First-principles data

Task: estimate the LDA result for LiMgH3 (R3c).
Answer: theoretical energy band gap 3.7 eV

Task: estimate the r²SCAN result for ordered Sn0.25Si0.25Ge0.5(11-20) surface (R3m) (4.1 Å thick hydrogen-passivated film).
Answer: electron affinity (EA) 2.9 eV

Task: estimate the MACE-MPA-0 (machine-learned potential) result for orthorhombic Co2Si(100) surface (film thickness 4.8 Å).
Answer: surface formation energy 2.2 J/m2

As measured, PbS (Fm-3m) has an ionisation energy of 5 eV (photoemission threshold).
Task: estimate the HSE06@PBE result for the (001) surface of rock-salt PbS (Fm-3m) (11.7 Å film).
Answer: IP 4.6 eV

Q: What does HSE06@PBE give for a freestanding sheet of BiSbTe2Se (R3m) (3-layer) (remark: doubtful)?
A: The IP is 5.5 eV.

Task: estimate the SevenNet-l3i5 (machine-learned potential) result for a Pb atom occupying an In lattice site (Pb_{In}) in ordered In0.25Ga0.75S (P3m1) (1/4 substitution) (remark: doubtful: it includes the strain energy of another functional's geometry).
Answer: energy of substitution 0.9 eV

Experiment gives Ti (P63/mmc) a work function of 4.33 eV (clean surface in vacuum).
Q: What does LDA give for the (11-20) surface of α-Ti (P63/mmc) (10.3 Å film)?
A: The WF is 3.2 eV.

Task: estimate the PBEsol result for the neutral Hf self-interstitial (Hf_{i}) in SrHfSb2Te2 (Pmm2) (biaxially strained by -0.75% in the (100) plane (ordered-cell indices), supercell of 24 atoms).
Answer: maximum host-atom displacement 0.604 Å

Q: What does LDA give for a neutral interstitial F atom (F_{i}) in zincblende SiC (54 atoms per supercell) (remark: doubtful: the moment doesn't fit the electron count, so bands are partly filled on this k-mesh)?
A: The total spin magnetic moment of the cell is 0.670 Bohr magnetons and the largest local spin magnetic moment μ_spin is 0.013 Bohr magnetons.

Q: What does LDA give for a Cd atom occupying an Ag lattice site (Cd_{Ag}) (site 2 of 2) in Ag3Cu3Sn2 (Pmm2) (biaxially strained by -0.75% in the ordered crystal's own (100) plane, 1 out of 12)?
A: The unit cell dimension a is 4.499 Å, the cell length b is 5.672 Å, the cell parameter along the c axis is 4.853 Å, the mean distance between the dopant and its 12 nearest neighbours is 2.830 Å and the lattice volume change on a per-atom basis is 0.361 %.

When bulk Sb2Te3 (layered quintuple-layer structure, R-3m) is measured, the band gap is 0.2 eV (scanning tunneling spectroscopy).
Q: What does PBE+D3(BJ) give for a freestanding sheet of α-Sb2Te3 (2-layer)?
A: The theoretical energy band gap is 0.4 eV.

Q: What does PBEsol give for CaYScTe2Se2 (P2/m)?
A: The average bond length from Y to its 6 closest atoms is 2.912 Å and the average bond length from Sc to its 6 closest atoms is 2.842 Å.

Task: estimate the PET-OMAD-S (machine-learned potential) result for HfZrGa (Ima2).
Answer: transverse elastic wave velocity in the polycrystal 2.349 km s⁻¹ and θD from the mean sound velocity 290.0 K

Task: estimate the r2SCAN+D3(BJ) result for Bi3SbSe3Te3 (Cm).
Answer: electron effective mass m* 0.13 m₀

Q: What does MS2 give for Al2Cu(110) surface (Pmmm) (film thickness 4.3 Å)?
A: The WF is 4.4 eV.

Q: What does PBE give for Bi substituting for Sn in ZnSnO3 (R3c) (1 in 8) (remark: doubtful)?
A: The total spin magnetic moment of the cell is 0.925 Bohr magnetons.